- erbium protactinium oxide (ErPa4O10) (I4/m): r2SCAN meta-GGA V/N 13.3 A^3/atom
- La2Mg3Ag4 intermetallic (Cmce): r2SCAN meta-GGA V/N 23.4 A^3/atom
- C9H12N2O5 (P2_1): r2SCAN+rVV10 V/N 7.9 A^3/atom
- cesium sodium cadmium bromide (Cs3Na3CdBr8) (R-3m): r2SCAN+rVV10 V/N 35.6 A^3/atom
- AgCl2F2 (P4/mbm): r2SCAN+rVV10 V/N 18.1 A^3/atom
- Ba3Sr2Ca2 intermetallic (C2/m): r2SCAN meta-GGA V/N 57.1 A^3/atom
- C6H8BrNO (P2_1/c): r2SCAN+rVV10 V/N 10.5 A^3/atom; vs observed: volume 10.88 Å³/atom (295 K, diffraction)
- C8H3F2MnO5 (P21/c): r2SCAN+rVV10 V/N 12.2 A^3/atom
- LaScAu4Al2 intermetallic (R-3m): r2SCAN meta-GGA V/N 20.1 A^3/atom
- bismuth nickel neptunium oxide (BiNiNpO6) (P-31c): r2SCAN+U V/N 13.7 A^3/atom
- PdPtAgIn intermetallic (Pmmm): r2SCAN meta-GGA V/N 16.6 A^3/atom
- Ba3SrCu2 (C2/m): r2SCAN+rVV10 V/N 42.8 A^3/atom
- Ra(OH)2·H2O (P2_1/m): r2SCAN meta-GGA V/N 11.4 A^3/atom
- yttrium magnesium telluride (YMgTe2) (Amm2): r2SCAN+rVV10 V/N 28.6 A^3/atom
- Hf2Rh3Al9 intermetallic (C2/c): r2SCAN meta-GGA V/N 15.5 A^3/atom
- YNi2Pt3 intermetallic (P6/mmm): r2SCAN meta-GGA V/N 16.2 A^3/atom
- lead indium selenide (PbInSe2) (Cm): r2SCAN+rVV10 V/N 29.3 A^3/atom
- La3GaSn6 intermetallic (Cmmm): r2SCAN meta-GGA V/N 28.2 A^3/atom
- Y2UN3 (Immm): r2SCAN meta-GGA V/N 14.7 A^3/atom
- C17H19ClN2Ti (P-1): r2SCAN+rVV10 V/N 9.5 A^3/atom
- K3PS3 (P2_13): r2SCAN+rVV10 V/N 28.2 A^3/atom
- zirconium telluride (ZrTe2) (C2/m): r2SCAN+rVV10 V/N 26.7 A^3/atom
- strontium gold germanide (Sr3Au4Ge4) (Immm): r2SCAN meta-GGA V/N 23.8 A^3/atom
- silver gallium telluride (AgGa2Te4) (P-42m): r2SCAN+rVV10 V/N 30.9 A^3/atom
- Ba2NpVS6 (C2/m): r2SCAN meta-GGA V/N 24.4 A^3/atom
- MgPt intermetallic (P4/mmm): r2SCAN meta-GGA V/N 15.5 A^3/atom
- KAs2F7 (P2_1/c): r2SCAN+rVV10 V/N 15.4 A^3/atom
- strontium platinum silver nitride (Sr2PtAgN) (P4/mmm): r2SCAN meta-GGA V/N 22.6 A^3/atom
- ZrBa2GeO6 (Fm-3m): r2SCAN meta-GGA V/N 13.2 A^3/atom
- Fe4NiPd2Pt2 intermetallic (C2/m): r2SCAN meta-GGA V/N 13.5 A^3/atom
- barium sulfide (BaS3) (P-42_1m): r2SCAN+rVV10 V/N 24.6 A^3/atom; vs observed: BaS3 (P21212): volume 24.16 Å³/atom (diffraction)
- Cs4CaZn3F12 (R-3m): r2SCAN meta-GGA V/N 17.1 A^3/atom